Calculated properties

crystal & space group & case & method & volume [Å³ per atom] & experimental value \\
\hline
ZnPbSn4N2 & P-6m2 & - & r2SCAN+rVV10 & 20.4 & - \\
La$_{4}$PdIrSn$_{8}$ & Cm, No. 8 & - & r²SCAN & 27.3 & - \\
PtNi5Al6 & Cmmm & - & MACE-MPA-0 (machine-learned potential) & 12.5 & - \\
ReTiSe$_{4}$ & Cmmm, No. 65 & - & GGA-PBEsol & 20.9 & - \\
ScZn$_{3}$AlO$_{6}$ & R3m, No. 160 & under an applied pressure of 1.5 GPa & r²SCAN & 11.1 & - \\
Al$_{3}$S$_{4}$ & C2/m, No. 12 & - & MACE-MPA-0 (machine-learned potential) & 17.2 & - \\
TaSe5 & Cmcm & - & HSE06+D3(BJ) & 23.0 & - \\
TiSi$_{3}$VC$_{5}$ & P3m1, No. 156 & - & GAM & 11.1 & - \\
SnGeSe$_{4}$ & P-42c, No. 112 & - & GGA-PBEsol & 28.1 & - \\
Ti$_{2}$Te & P6$_{3}$/mmc, No. 194 & - & r²SCAN & 20.2 & - \\
PuRh3 & Pm-3m & - & PET-OMat-S (machine-learned potential) & 16.4 & volume = 16.51 Å³/atom (diffraction) \\
PtAgCu$_{2}$ & P2/m, No. 10 & - & EAM (force field) & 13.6 & - \\
Y$_{2}$ZnAl & P4/mmm, No. 123 & - & PET-OMat-S (machine-learned potential) & 23.2 & - \\
Na$_{2}$AlH$_{5}$ & P4/mmm, No. 123 & +3.6% (110) biaxial strain & SevenNet-0 (machine-learned potential) & 12.3 & - \\
SrCdCr$_{2}$O$_{8}$ & I-4m2, No. 119 & - & r²SCAN & 14.2 & - \\
MgCd2Te3 & Cm & Cm order & PET-OMat-S (machine-learned potential) & 35.7 & - \\